| compound | symmetry | case | measured | theory | result |
|---|---|---|---|---|---|
| trigonal SbB3P2As2 | No. 156 | - | - | SevenNet-l3i5 (machine-learned potential) | ΔE_f -0.12 eV per atom |
| orthorhombic CSiGe2 | No. 25 | - | - | LDA | near-Fermi-level density of states (DOS, window half-width ≈ 0.2 eV) 0.220 states/eV per atom; average Fermi velocity 9.255 10⁵ m/s |
| 2H-tungsten(IV) selenide | - | +1.2% shear, axes [11-20] and [1-100] | unstrained WSe2 (P63/mmc): smallest direct gap 1.62 eV (300 K, piezoreflectance) | HISS | computed direct band gap 2.124 eV |
| tetragonal Sr4PBiO | No. 107 | - | - | r2SCAN+D3(BJ)-ATM | average electron effective mass 0.27 m_e |
| monoclinic ScBr2I | No. 12 | lattice parameters set to TlBr2I values | - | r2SCAN+rVV10 | ⟨d_NN⟩ 3.024 angstrom; average Sc-site bond length (10 nearest neighbors) 3.386 angstrom |
| Mg5ZnS3Se3 | R3 | - | - | PET-OMat-S+D3(BJ) (machine-learned potential) | atomic volume 23.5 Å³ per atom |
| triclinic Al4Se3SCl4 | No. 1 | - | - | r2SCAN+D3(BJ) | atomic volume 25.6 Å³ per atom |
| monoclinic PbCaSr2Te4 | No. 10 | +1% uniaxial deformation along [001] | - | LDA | strain energy E_s 0.497 meV/atom; σ_uniaxial (tensile > 0) 0.480 GPa |
| Sc3InN4 | Pm-3m | - | - | PBEsol on HSE06 bands with spin–orbit coupling | orientation-averaged electron mobility at room temperature 346.1 cm²/Vs; p-type carrier mobility at room temperature (orientational average) 213.0 cm²/Vs |
| InGa2Al3P6 | P-4m2 | at 1 GPa | - | r²SCAN | lattice thermal conductivity at room temperature, averaged over x, y and z 33.80 W/m·K; in-plane (⊥ c) lattice thermal conductivity at room temperature 39.95 W/m·K; phonon thermal conductivity along the c-axis at room temperature 21.48 W/m·K; direction-averaged lattice contribution to the thermal conductivity at room temperature with every element isotopically pure 34.33 W/m·K |
| monoclinic Ca4SeSF4 | No. 12 | - | - | SCAN+rVV10 | ΔE_f -3.49 eV per atom |
| trigonal Ca2SrAs2 | No. 164 | (0001)-plane biaxial strain: -1.2% | - | r2SCANh | computed direct band gap 2.751 eV |